At the LDA level, ordered Sr0.5Ca0.5CrBi2 (P4mm, no. 99) (remark: not the ground state; doubtful) shows a volume of 25.9 Å³/atom.
At the PBEsol level, Ba2ZrTiO6 (Fm-3m) shows a volume of 13.5 Å³/atom.
According to PBEsol, AgLaO2 (R-3m) has a volume of 18.9 Å³/atom.
Experiment gives HfO2 (P21/c) a volume of 11.53 Å³/atom (diffraction). According to r²SCAN, HfO2 (C2/m, no. 12) has a volume of 14.3 Å³/atom.
In experiments on CdSe (P63mc), the volume is 28.05 Å³/atom (diffraction). At the PBEsol level, wurtzite CdSe (P63mc, no. 186) (B4-type starting model) shows a volume of 28.1 Å³/atom.
Experiment gives unstrained SnO2 (P42/mnm) a volume of 11.92 Å³/atom (diffraction). At the PBEsol level, rutile SnO2 (P42/mnm, no. 136) ((001) in-plane biaxial strain of +3%) shows a volume of 12.7 Å³/atom.
According to r²SCAN, SnGe (F-43m) (at 1.5 GPa) has a volume of 28.0 Å³/atom.
Experiment gives Pd (Fm-3m) a volume of 14.71 Å³/atom (diffraction). According to GFN1-xTB (tight binding), bcc Pd has a volume of 15.8 Å³/atom.
According to PBEsol, ordered NiGe0.5Si0.5 (Pmn21, no. 31) has a volume of 12.5 Å³/atom.
Experiment gives NbO2 (I41/a) a volume of 11.59 Å³/atom (diffraction). According to PBEsol, rutile NbO2 has a volume of 11.7 Å³/atom.
Experiment gives BN (P63/mmc) at ambient pressure a volume of 9.04 Å³/atom (diffraction). At the rev-vdW-DF2 level, hexagonal BN (4 GPa) shows a volume of 8.2 Å³/atom.
According to PBE, PtNi3AuZn3 (P-4m2) (-1.6% biaxial strain in the (100) plane) has a volume of 13.2 Å³/atom.
As measured, unstrained PbTiO3 (P4mm) has a volume of 12.67 Å³/atom (158 K, diffraction). At the PBEsol level, macedonite (PbTiO3) ((100) in-plane biaxial strain of +0.75%) shows a volume of 12.8 Å³/atom.
At the SevenNet-l3i5 (machine-learned potential) level, LiAlSn2O6 (R3, no. 146) ((0001) in-plane biaxial strain of +1.2%) shows a volume of 11.1 Å³/atom.
Experiment gives AlCu (C2/m) a volume of 14.03 Å³/atom (diffraction). At the LDA level, AlCu (Pm-3m, no. 221) shows a volume of 12.5 Å³/atom.
According to PET-MAD-S 1.6 (machine-learned potential), Ga2NP (P3m1) has a volume of 15.6 Å³/atom.
According to r²SCAN, Ag2CuSn (P-6m2) (at 8 GPa) has a volume of 16.8 Å³/atom.
At the MACE-MPA-0 (machine-learned potential) level, GaAlO3 (R3c) (+1% uniaxial strain along [1-100]) shows a volume of 9.4 Å³/atom.
According to GFN1-xTB (tight binding), B2NP (Cm, no. 8) has a volume of 9.1 Å³/atom.
Measurements on OsAs2 (Pnnm) find a volume of 16.66 Å³/atom (298 K, diffraction). According to MACE-MPA-0+D3(BJ) (machine-learned potential), omeiite (OsAs2) has a volume of 16.8 Å³/atom.
At the PET-OMat-S (machine-learned potential) level, ordered ZnS0.25Se0.5Te0.25 (Ama2, no. 40) shows a volume of 24.1 Å³/atom.
According to LDA, MoReTe4 (P-6m2, no. 187) has a volume of 24.4 Å³/atom.
At the PET-OMAD-S+D3(BJ) (machine-learned potential) level, ordered W0.5Mo0.5Se2 (P-3m1, no. 164) shows a volume of 18.8 Å³/atom.
According to AM05, KSrFe4As4 (C2/m) has a volume of 18.1 Å³/atom.